DFT results

Within HSE06 hybrid DFT, rhombohedral lutetium chromium selenide (LuCrSe3) (#161) is found to have a calculated minimum direct band gap of 0.89 eV.
Within HSE06 hybrid DFT, monoclinic KHS (potassium bisulfide) (#11) is found to have a calculated minimum direct band gap of 4.47 eV.
trigonal cesium copper sulfide (CsCu3S2) (#164) was studied in HSE06 hybrid DFT, where its calculated minimum direct band gap equals 2.86 eV.
rhombohedral lithium aluminum bromide (Li3AlBr6) (#146) was studied in r2SCAN+rVV10, where its calculated minimum direct band gap equals 4.29 eV.
tetragonal thallium magnesium fluoride (Tl2MgF4) (#139) was studied in r2SCAN+rVV10, where its calculated minimum direct band gap equals 3.92 eV.
triclinic Ba2P2TeO9 (#2) was studied in HSE06 hybrid DFT, where its calculated minimum direct band gap equals 5.19 eV.
RbInTe2 (I4/mcm) was studied in HSE06 hybrid DFT, where its calculated minimum direct band gap equals 2.17 eV and its bandgap calculated with spin–orbit coupling (SOC) equals 1.58 eV.
BeTiF6 (Fm-3m) was studied in HSE06 hybrid DFT, where its calculated minimum direct band gap equals 6.43 eV.
Within r2SCAN+rVV10, KBaInBr4 (Cc) is found to have a calculated minimum direct band gap of 3.53 eV.
Cs2PdF6 (Fm-3m) was studied in HSE06 hybrid DFT, where its calculated minimum direct band gap equals 4.68 eV.
Within HSE06 hybrid DFT, spinel indium zinc sulfide is found to have a calculated minimum direct band gap of 2.47 eV. When ZnIn2S4 (hexagonal, P63mc) is measured, the band gap is 2.4 eV (powder, UV-vis diffuse reflectance).
monoclinic palladium molybdenum oxide (PdMo2O7) (#5) was studied in HSE06 hybrid DFT, where its calculated minimum direct band gap equals 3.32 eV, its ρ equals 2.92 g/cm^3 and its energy above the lowest-energy combination of other phases equals 44 meV/atom.